With rSCAN, we obtain for VMoS2Se2 in #187 a total magnetic moment per atom of 0.16 μB per atom.
With DFT-r2SCAN, we obtain for nickel orthogermanate in #227 (pressure: 4 GPa) a total magnetic moment per atom of 0.57 μB per atom.
With DFT-PBEsol, we obtain for Cd3Mn3S2Se4 in #164 (remark: not the ground state) a total magnetic moment per atom of 1.14 μB per atom.
With PBEsol+SOC, we obtain for TiTaMg2 in #123 a total magnetic moment per atom of 0.23 μB per atom.
With r2SCAN+rVV10, we obtain for CoMn in Pm-3m a total magnetic moment per atom of 2.02 μB per atom.
With r2SCAN+SOC, we obtain for HfCrSi2C4 in #156 a total magnetic moment per atom of 0.25 μB per atom.
Calculations on Nd2Ni2GeSi in #187 with PBEsol+U yield a total magnetic moment per atom of 1.07 μB per atom.
With HISS, we obtain for AgFe2IO6 in #146 a total magnetic moment per atom of 0.00 μB per atom.
Calculations on FeRh4 in #87 with DFT (LDA) (remark: not the ground state) yield a total magnetic moment per atom of 0.58 μB per atom.
Calculations on YCr2Ga2C in #123 with DFT-r2SCAN yield a total magnetic moment per atom of 0.56 μB per atom.
Calculations on CoPt7 in #139 with WC yield a total magnetic moment per atom of 0.44 μB per atom.
With vdW-DF-C09, we obtain for copper(II) metasilicate in #51 (+1% (001) biaxial strain) (remark: not the ground state) a total magnetic moment per atom of 0.01 μB per atom.
With DFT (LDA), we obtain for CdCrSn in #129 a total magnetic moment per atom of 0.00 μB per atom.
Calculations on SrCoS2O8 in #12 with DFT-r2SCAN yield a total magnetic moment per atom of 0.25 μB per atom.
With rev-vdW-DF2+U, we obtain for Ca2FeO3 in Immm (remark: not the ground state) a total magnetic moment per atom of 0.00 μB per atom.
Experimentally, MnAlGe (P4/nmm) has a net moment of 0.567 μB/atom (extrapolated to 0 K, by magnetisation measurements, on a single crystal). With DFT (LDA), we obtain for Cu2Sb-type manganese aluminum germanide in #129 (-1% (110) biaxial strain) a total magnetic moment per atom of 0.60 μB per atom.
Calculations on BaVNiP2 in #119 (+0.8% (110) biaxial strain) with DFT-r2SCAN yield a total magnetic moment per atom of 0.21 μB per atom.
Calculations on TiAu2 in #139 with DFT-r2SCAN yield a total magnetic moment per atom of 0.18 μB per atom.
Calculations on Pt3Ni2Cu in #123 with DFT-r2SCAN yield a total magnetic moment per atom of 0.48 μB per atom.
With DFT-PBEsol, we obtain for FeRh3Al2 in #123 a total magnetic moment per atom of 0.69 μB per atom.
With DFT-PBEsol, we obtain for Ni2Au in #139 a total magnetic moment per atom of 0.36 μB per atom.
Calculations on KRuO3 in #11 with optPBE-vdW yield a total magnetic moment per atom of 0.20 μB per atom.
Calculations on Tl2MnCl5Br in I4mm with DFT-r2SCAN yield a total magnetic moment per atom of 0.33 μB per atom.
With DFT (LDA), we obtain for CoPdNi2N in #123 a total magnetic moment per atom of 0.51 μB per atom.